Calculated properties

Formula & Space group & Case & Functional & Remark & Result & experiment \\
\hline
zinc nickel tungsten oxide (Zn15NiW8O32) & P1, #1 & - & r²SCAN+U & - & bulk modulus K 90 GPa & - \\
GaAlP2O8 & C2, #5 & - & HSE06 & - & calculated E_gap 6.97 eV & - \\
Fe5Ni7 & C2/m & - & r2SCAN & - & minimum site-exchange energy of two unlike atoms 0.02 eV & - \\
ordered ZnSe0.8S0.2 & I-4, #82 & - & G0W0 with spin-orbit coupling & - & calculated E_gap 2.74 eV & ZnSe0.8S0.2 (P63mc): band gap = 2.84 eV (nanostructure, UV-vis absorption edge) \\
chalcopyrite InLiSe2 & I-42d, #122 & - & r²SCAN+rVV10 & - & D_calc 4.49 g/cm^3; energy relative to competing phases -55 meV/atom; cohesion energy 3.44 eV atom⁻¹ & InLiSe2 (orthorhombic, Pna21): density = 4.47 g/cm³ \\
titanium oxide (Ti8O13) & R-3, #148 & - & HSE06 & - & calculated smallest direct band-gap energy Eg,dir 1.68 eV; D_calc 3.93 g/cm^3; energy relative to competing phases 38 meV/atom & - \\
Y7WSi8O28 & P1 & - & r2SCAN & - & formation energy per atom -3.33 eV atom⁻¹ & - \\
Ti2BN & Cmcm & - & r²SCAN+rVV10 & - & D_calc 4.99 g/cm^3; energy relative to competing phases 18 meV/atom; cohesion energy 6.73 eV atom⁻¹; total DOS at the Fermi energy 0.34 per eV per atom & - \\
MgZn2Se3 & Cc & - & G0W0 with spin-orbit coupling & - & calculated E_gap 3.15 eV & - \\
tin oxide (SnO) & Cmce, #64 & (001) face & HSE06, as a correction to r²SCAN+rVV10 & - & IP (HSE06) 5.37 eV; EA (HSE06, most stable surface) 3.33 eV & SnO (P4/nmm): ionisation energy = 4.65 eV (film, p-type, measured in air, photoelectron spectroscopy in air), electron affinity = 3.8 eV (printed film about 4 nm thick, UPS) \\
beryllium aluminum oxide (BeAl2O4) & Pnma, #62 & - & r²SCAN+rVV10 & - & G-modulus 165 GPa; Young's modulus 403 GPa & shear modulus = 160 GPa (single crystal, aggregate average of measured single-crystal elastic constants), Young's modulus = 446 GPa \\
Ge3AsP2 & C2/m & scheme: MBD-FI, parts: layers & the tool for HSE06 with many-body dispersion & - & E_exf (HSE06, no dispersion) -3.0 meV/Å² & - \\
GaZr6N3 & P21/m & - & LDA & - & total magnetic moment per atom 0.00 μB/atom & - \\
ordered Mg0.75Zn0.25Te & P-43m, #215 & - & HSE06 & - & calculated smallest direct band-gap energy Eg,dir 2.76 eV; calculated Eg (with SOC) 2.47 eV; D_calc 4.14 g/cm^3; energy relative to competing phases 12 meV/atom & - \\
ZrBi2 & Pnnm & - & r²SCAN+rVV10 & - & G-modulus 44 GPa; Young's modulus 111 GPa & - \\
LaCoGeN & P4/nmm & - & r2SCAN & - & bulk modulus K 62 GPa & - \\
In4CdSb4Se & R3m, #160 & - & r²SCAN+rVV10 & no self-trapped carrier was found & STH binding energy 0.00 eV & - \\
Fe-Zn compound FeZn & P4/mmm, #123 & - & r2SCAN & - & formation energy per atom -0.01 eV atom⁻¹ & - \\
calcium copper oxide (CaCu2O4) & I4_1/a, #88 & (211) face & r2SCAN & - & surface energy γ 1.39 J m-2 & - \\
Ca6PbO8 & Fm-3m & - & HSE06 & - & atomic volume 14.7 Å3/atom & - \\
Zn5Te4Se & P3m1 & - & HSE06 & - & calculated smallest direct band-gap energy Eg,dir 1.51 eV; calculated Eg (with SOC) 1.20 eV & - \\
Ge2VO6 & C2/c & - & HSE06 & - & atomic volume 12.6 Å3/atom & - \\
Mg2Si2As3P & C2, #5 & Ni_Si & the study of a defect (r²SCAN, along one configuration coordinate) & - & full width at half-maximum (FWHM) of the defect-related PL band at room temperature 0.23 eV; defect electron-phonon coupling strength (Huang-Rhys S) 5.5 & - \\
CaMgTi2O6 & P42mc & - & r2SCAN & - & formation energy per atom -3.31 eV atom⁻¹ & - \\
Sn4Ga7InMg4N16 (102) surface & I-4, #82 & - & r2SCAN & may be polar & surface energy γ 2.35 J m-2 & - \\
WCu63 & Fm-3m & - & r2SCAN & - & bulk modulus K 165 GPa & - \\
Mn16Rh15AgSi16 & Cm & - & PBEsol & - & D_calc 7.78 g/cm^3; energy relative to competing phases 107 meV/atom; total DOS at the Fermi energy 0.67 per eV per atom & - \\
HfTiW4 & F-43m & (311) surface & r2SCAN & - & surface energy γ 3.16 J m-2 & - \\
Ti-Ni-Ga compound Ti3Ni4Ga2 & P-3m1, #164 & (10-10) face, ISPIN = 1 & r2SCAN & - & surface energy γ 2.06 J m-2 & - \\
L12 Fe3Ge (111) surface & - & - & r2SCAN & - & r²SCAN ΔE_ads(H) -0.93 eV; r²SCAN ΔE_ads(S) -1.92 eV; r2SCAN-calculated ΔΔE_ads(H − S) 0.99 eV & - \\
Pd-Ga compound PdGa & P2_13, #198 & - & r2SCAN & - & D_calc 9.92 g/cm^3; energy relative to competing phases -75 meV/atom; cohesion energy 4.13 eV atom⁻¹; total DOS at the Fermi energy 0.26 per eV per atom & - \\
PbB2Se4 & P2_1/c, #14 & - & r2SCAN & - & splitting between the lowest and next conduction bands at the conduction band minimum 0.25 eV; smallest separation ΔE_min to the next band for near-edge hole states 0.00 eV; minimum eigenvalue of the hole effective-mass tensor 0.50 m₀; highest hole effective mass in any crystal direction 3.14 m₀; depth of the highest opposite-spin valence state below the valence band maximum 0.00 eV; VB1–VB2 splitting at the VBM 0.18 eV & - \\